First-principles data

Calculations on Al₂InN₃ [I-4m2, No. 119] (ε_[110] = +1.5%, uniaxial) with PBEsol yield a minimum optical phonon frequency ω_min at the Γ point (imaginary modes negative) of 158.1 cm⁻¹, a Tr(κL)/3 at room temperature of 86.18 W m⁻¹ K⁻¹, a lattice thermal conductivity perpendicular to the c axis at room temperature of 105.1 W m⁻¹ K⁻¹ and an average κL at room temperature (isotopically pure) of 86.71 W m⁻¹ K⁻¹.
Calculations on O₅PbSr₄ [I4, No. 79] with SevenNet-l3i5 (machine-learned potential) yield a minimum optical phonon frequency ω_min at the Γ point (imaginary modes negative) of 33.98 cm⁻¹.
Calculations on LaLuO₆Y₂ [Pm, No. 6] (uniaxially strained by +1% along [100], zero transverse strain) with r²SCAN yield a minimum optical phonon frequency ω_min at the Γ point (imaginary modes negative) of 80.73 cm⁻¹, a ⟨ε∞⟩ of 4.229 and a directionally averaged long-wavelength refractive index of 2.057.
Calculations on F₅KRbSc [Pmmm, No. 47] (at the lattice parameters of RbKAlF₅) with r²SCAN yield a minimum optical phonon frequency ω_min at the Γ point (imaginary modes negative) of -120.5 cm⁻¹, a ⟨ε∞⟩ of 2.030 and a directionally averaged long-wavelength refractive index of 1.425.
With PET-MAD-S 1.6 (machine-learned potential), we obtain for AgIn₃La₂ [P3m1, No. 156] (external pressure of 4.5 GPa) a minimum optical phonon frequency ω_min at the Γ point (imaginary modes negative) of 79.13 cm⁻¹.
Calculations on TiNH [F-43m] with HSE06 (remark: doubtful) yield a minimum optical phonon frequency ω_min at the Γ point (imaginary modes negative) of 190.5 cm⁻¹.
With r²SCAN+D3(BJ), we obtain for BCl₃ [P6₃/m, No. 176] (external pressure of 3 GPa) a minimum optical phonon frequency ω_min at the Γ point (imaginary modes negative) of 69.56 cm⁻¹.
Calculations on AuInPd [Imma, No. 74] (at the lattice parameters of NiAuIn) with r²SCAN yield a minimum optical phonon frequency ω_min at the Γ point (imaginary modes negative) of -30.87 cm⁻¹.
Calculations on SiTa₂ [P-3m1, No. 164] (ε_biax = -1% in the (10-10) plane) with MACE-MPA-0 (machine-learned potential) yield a minimum optical phonon frequency ω_min at the Γ point (imaginary modes negative) of 92.29 cm⁻¹.
Calculations on C₂PbSi₅ [Amm2, No. 38] with HSE06 yield a minimum optical phonon frequency ω_min at the Γ point (imaginary modes negative) of 74.69 cm⁻¹.
With r²SCAN, we obtain for C₄NbTa₅ [P4/m, No. 83] (external pressure of 3 GPa) a minimum optical phonon frequency ω_min at the Γ point (imaginary modes negative) of 78.98 cm⁻¹.
Calculations on CNb₂ [P-3m1, No. 164] (ε_biax = +1.6% in the (10-10) plane) with HSE06 yield a minimum optical phonon frequency ω_min at the Γ point (imaginary modes negative) of 150.1 cm⁻¹.
Calculations on Ag₄BaIn₄Sr₃ [Pm, No. 6] with PET-OMat-S (machine-learned potential) yield a minimum optical phonon frequency ω_min at the Γ point (imaginary modes negative) of 42.96 cm⁻¹.
Calculations on FLi₂O₂Sc [P-3m1, No. 164] with PET-OMAD-S (machine-learned potential) yield a minimum optical phonon frequency ω_min at the Γ point (imaginary modes negative) of 123.6 cm⁻¹.
Calculations on Ge5C3 [R3m] with PBEsol yield a minimum optical phonon frequency ω_min at the Γ point (imaginary modes negative) of 49.58 cm⁻¹.
Calculations on CaH₂Pt [R-3m, No. 166] with PET-MAD-S 1.6 (machine-learned potential) yield a minimum optical phonon frequency ω_min at the Γ point (imaginary modes negative) of 120.4 cm⁻¹.
With PET-OMAD-S (machine-learned potential), we obtain for ZrCu2Ga [Fm-3m] a minimum optical phonon frequency ω_min at the Γ point (imaginary modes negative) of 134.5 cm⁻¹.
Calculations on BLiMgO₃ [P-1, No. 2] with MACE-MPA-0+D3(BJ) (machine-learned potential) yield a minimum optical phonon frequency ω_min at the Γ point (imaginary modes negative) of 168.5 cm⁻¹.
With r²SCAN, we obtain for CCoV₂ [R3m, No. 160] a minimum optical phonon frequency ω_min at the Γ point (imaginary modes negative) of 56.20 cm⁻¹.
With r²SCAN, we obtain for Si₄W₃ [I4/mmm, No. 139] a minimum optical phonon frequency ω_min at the Γ point (imaginary modes negative) of 130.9 cm⁻¹.
Calculations on D019 Fe₃Ga (ε_biax = +1.6% in the (10-10) plane) with r²SCAN yield a minimum optical phonon frequency ω_min at the Γ point (imaginary modes negative) of 62.29 cm⁻¹.
With LDA, we obtain for Co₂N [Pnnm, No. 58] a minimum optical phonon frequency ω_min at the Γ point (imaginary modes negative) of 117.0 cm⁻¹.
Calculations on Ag₂O₆TeZn₂ [C2/m, No. 12] (external pressure of 4 GPa) with MACE-MPA-0+D3(BJ) (machine-learned potential) yield a minimum optical phonon frequency ω_min at the Γ point (imaginary modes negative) of 34.37 cm⁻¹.
With r²SCAN, we obtain for CsKPdC2 [P3m1] a minimum optical phonon frequency ω_min at the Γ point (imaginary modes negative) of 35.49 cm⁻¹.
With r²SCAN, we obtain for Ag₂Pb₂S₃ [C2/m, No. 12] a minimum optical phonon frequency ω_min at the Γ point (imaginary modes negative) of -64.41 cm⁻¹.
With r²SCAN+rVV10, we obtain for Zr2SnS6 [C2/m] (on the lattice of Zr2TiS6) a minimum optical phonon frequency ω_min at the Γ point (imaginary modes negative) of 57.35 cm⁻¹.
Calculations on AlLaSe₂ [Pmn2₁, No. 31] with PBEsol yield a minimum optical phonon frequency ω_min at the Γ point (imaginary modes negative) of 70.90 cm⁻¹.
With MACE-MPA-0 (machine-learned potential), we obtain for Cu₃RbSeTe [P3m1, No. 156] a minimum optical phonon frequency ω_min at the Γ point (imaginary modes negative) of 45.39 cm⁻¹.
Calculations on CaF₂ [Fm-3m, No. 225] (ε_[110] = -1%, uniaxial) with r²SCAN+D4 yield a minimum optical phonon frequency ω_min at the Γ point (imaginary modes negative) of 261.0 cm⁻¹, a ⟨ε∞⟩ of 2.198 and a directionally averaged long-wavelength refractive index of 1.483. Experimentally, unstrained CaF2 (Fm-3m) has an electronic permittivity of 2.04 and a refractive index of 1.434 (at 589 nm).
With r²SCAN, we obtain for Al₂BOs₂Y [P4/mmm, No. 123] a minimum optical phonon frequency ω_min at the Γ point (imaginary modes negative) of 69.03 cm⁻¹.
Calculations on As₄GaIn₄P [Imm2, No. 44] with r²SCAN yield a minimum optical phonon frequency ω_min at the Γ point (imaginary modes negative) of 45.37 cm⁻¹.
With PET-OMat-S (machine-learned potential), we obtain for AlB2-type ScB2 [P6/mmm] (-0.8% biaxial strain in the (0001) plane) a minimum optical phonon frequency ω_min at the Γ point (imaginary modes negative) of 415.7 cm⁻¹.